We ran GW (G0W0 from PBEsol) on GeSi5C6 (P3m1) and found that its calculated band gap is 2.48 eV. When InAl<sub>4</sub>GaN<sub>6</sub> (P3m1, no. 156) is calculated with HSE06@PBE, the calculated band gap is 2.71 eV. We ran DFT (PBEsol) on Fe<sub>3</sub>NiB<sub>2</sub> (Cmcm, no. 63) (-2% biaxial strain parallel to (001)) and found that its calculated band gap is 0.00 eV. When a sheet of GeSb2Te4 is calculated with HSE06 hybrid DFT, the calculated band gap is 0.63 eV. When zinc-blende ZnS (F-43m) is calculated with GW (G0W0 from LDA), the calculated band gap is 3.35 eV. In experiments on it, the band gap is 3.7 eV (sphalerite, 0 K). When WMo5Cr2N8 (Cm) is calculated with RPBE, the calculated band gap is 0.00 eV. When InAlO<sub>3</sub> (P6<sub>3</sub>/mmc, no. 194) is calculated with GW (G0W0 from PBE), the calculated band gap is 3.79 eV. When BiSbSeTe2 (R3m) (+1.5% biaxial strain in the (0001) plane, other dimensions held) is calculated with HSE06 hybrid DFT, the calculated band gap is 0.21 eV. We ran GW (G0W0 from PBEsol) on marcasite-type iron diselenide and found that its calculated band gap is 0.69 eV. Measurements on it find a band gap of 0.9 eV. We ran PBE+D3(BJ) on BC<sub>2</sub>P (P222<sub>1</sub>, no. 17) (uniaxial strain ε = -2.4% along [100]) and found that its calculated band gap is 0.89 eV. When CsPbSnI5 (Fmmm) (+0.5% uniaxial strain along [010]) is calculated with PBE0@PBE, the calculated band gap is 3.10 eV. We ran DFT (PBE) on K2AgBi (Cmcm) (-0.75% uniaxial strain along [100]) and found that its calculated band gap is 0.70 eV. We ran PBE+D3(BJ) on NbWMo2S8 (Imm2) (+3% biaxial strain in the (010) plane, other dimensions held) and found that its calculated band gap is 0.00 eV. We ran HSE06 hybrid DFT on CuAlF<sub>4</sub> (Cmmm, no. 65) and found that its calculated band gap is 2.90 eV. When InGa<sub>3</sub>Al<sub>2</sub>N<sub>6</sub> (P3m1, no. 156) (-1.5% biaxial strain parallel to (0001)) is calculated with HSE06@PBE, the calculated band gap is 2.13 eV. We ran DFT-LDA on TaW3S4Se4 (P3m1) and found that its calculated band gap is 0.00 eV. When Mn2Al2PbGe (P4mm) is calculated with DFT-LDA, the calculated band gap is 0.00 eV. We ran DFT-LDA on MgSnO<sub>2</sub> (P4mm, no. 99) and found that its calculated band gap is 1.44 eV. We ran DFT (PBEsol) on CrNb<sub>3</sub>S<sub>6</sub> (P6<sub>3</sub>22, no. 182) (+1.5% biaxial strain parallel to (10-10)) and found that its calculated band gap is 0.00 eV. We ran HSE06@PBE on LaBiGa<sub>2</sub>O<sub>6</sub> (R3, no. 146) and found that its calculated band gap is 4.16 eV. When boron monophosphide (F-43m, no. 216) (in the BAs lattice) is calculated with GW (G0W0 from PBE), the calculated band gap is 2.21 eV. Experiment gives unstrained BP (F-43m) a band gap of 2.1 eV. When ordered In<sub>0.5</sub>Ga<sub>0.5</sub>P (P-4m2, no. 115) (in the InGaAs<sub>2</sub> lattice) is calculated with revPBE+D3(BJ), the calculated band gap is 0.40 eV. When unstrained In0.5Ga0.5P (alloy, F-43m) is measured, the band gap is 1.9 eV (295 K). When LiPN2 (I-42d) is calculated with HSE06@PBE, the calculated band gap is 5.11 eV. When Pt<sub>3</sub>CoSiGe<sub>3</sub> (Pm, no. 6) is calculated with DFT (PBE), the calculated band gap is 0.00 eV. When In<sub>2</sub>Al<sub>3</sub>NP<sub>4</sub> (Cm, no. 8) (-1% biaxial strain parallel to (010)) is calculated with HSE06@PBE, the calculated band gap is 1.54 eV. We ran HSE06@PBE on MoSTe (R3m, no. 160) and found that its calculated band gap is 0.75 eV. We ran HSE06@PBE on Ga<sub>5</sub>AlN<sub>6</sub> (P3m1, no. 156) (+1.6% biaxial strain parallel to (0001)) and found that its calculated band gap is 3.29 eV. We ran revTPSS on zinc tetraphosphide (P2<sub>1</sub>/c, no. 14) (remark: doubtful: the gap is so narrow that the bands may be crossed or inverted) and found that its calculated band gap is 0.13 eV. When HfPtS<sub>4</sub> (P2/m, no. 10) (-1% biaxial strain parallel to (100)) is calculated with PBE0@PBE, the calculated band gap is 1.84 eV. We ran WC on Bi3Sb (Cm) (+1.5% uniaxial strain along [100]) and found that its calculated band gap is 0.00 eV. We ran LDA (VWN) on Sc2InGaN4 (Pmm2) and found that its calculated band gap is 1.48 eV. When Cu<sub>2</sub>GaAlO<sub>4</sub> (P2/m, no. 10) is calculated with DFT (PBEsol), the calculated band gap is 1.44 eV. Experiment gives CuAl0.5Ga0.5O2 (alloy, R-3m) a band gap of 2.84 eV (optical absorption).